DFT results

crystal & symmetry & system & theory & remark & result & measured \\
\hline
cubic Cs$_2$TlSbCl$_6$ & Fm$\bar{3}$m & - & DFT (r2SCAN) & - & electronic permittivity by r2SCAN 4.10 & - \\
tetragonal MgVNi$_2$Sb$_2$ & I$\bar{4}$2d & - & DFT (PBE) & - & net moment 0.00 μB per atom & - \\
cubic ReMn & Pm$\bar{3}$m & - & DFT (r2SCAN) & - & volume 13.6 Å³ per atom & - \\
ZrGeTe & P4/nmm & - & r2SCAN+rVV10 & - & volume 22.8 Å³ per atom & volume 21.42 Å³/atom (diffraction) \\
monoclinic LiTi$_2$V$_2$O$_6$ & C2 & element: Li & the filling of voids (a learned potential's choice of filling) & - & Li atoms taken up per formula unit 1 & - \\
rhombohedral NaInSn & R$\bar{3}$ & - & DFT (r2SCAN) & - & volume 30.7 Å³ per atom & - \\
orthorhombic BaPdAs$_2$ & Cmcm & - & DFT (r2SCAN) & - & density 6.92 g/cm³; energy above competing phases -23 meV/atom; cohesive energy 3.89 eV/atom; states at Fermi level 0.30 per eV per atom & - \\
MnMo2O7 & P63/m & - & r2SCAN+U & - & energy of formation -1.97 eV per atom & - \\
monoclinic Cu$_2$TcO$_4$Cl$_3$ & P2$_1$ & - & DFT (r2SCAN) & - & largest atomic moment 0.52 μB; magnetisation 0.00 T; lead of parallel spins over the best other order -89 meV per magnetic atom & - \\
trigonal CsRuNb$_2$Te$_6$ & P$\bar{3}$1m & - & the learned potential PET-MAD, at its own relaxed structure and not DFT's & - & volume, as a learned potential alone relaxes it 36.01 Å³ per atom; formation energy, as a learned potential alone relaxes it -0.531 eV per atom; energy above rivals, as a learned potential alone relaxes it 135 meV per atom & - \\
orthorhombic BaBi$_2$S$_4$ & Cmc2$_1$ & - & DFT (PBE) & - & density 5.77 g/cm³; energy above competing phases 24 meV/atom; cohesive energy 3.64 eV/atom & - \\
monoclinic KLiCoS$_2$ & P2$_1$/c & element: Co & r2SCAN+U+V (U and V by linear response) & - & largest moment of an atom by r2SCAN+U+V 2.56 μB & - \\
orthorhombic YInSnCl$_6$ & Pna2$_1$ & - & DFT (r2SCAN) & - & volume 32.5 Å³ per atom & - \\
rhombohedral Fr$_2$CdNiF$_6$ & R$\bar{3}$m & - & r2SCAN+U & the magnetic order is undecided & largest atomic moment 1.75 μB; magnetisation 0.00 T; lead of parallel spins over the best other order 0.0 meV per magnetic atom & - \\
tetragonal LaNbO$_4$ & I4$_1$/amd & - & hybrid DFT (HSE06) & - & calculated band gap 5.74 eV & LaNbO4 (C2/c): optical gap 4.35 eV (from a fit that allows for excitons, at an unstated temperature, by diffuse reflectance, on a powder) \\
monoclinic Cs$_2$Al$_2$TeSe$_3$ & C2/c & - & HSEsol & - & calculated least direct gap 2.77 eV; calculated band gap with spin-orbit coupling 2.72 eV; density 4.33 g/cm³; energy above competing phases 31 meV/atom & - \\